When trigonal Na2CdSe2 (P3m1) (constrained to the Na2CdS2 lattice) is calculated with HSE, the calculated minimum direct band gap is 1.720 eV.
Measurements on SnS2 (P-3m1) at ambient pressure find a smallest direct gap of 2.88 eV (optical measurement). We ran MVS on 4H-stannic sulfide (P63mc) (P = 4.5 GPa) and found that its calculated minimum direct band gap is 2.262 eV.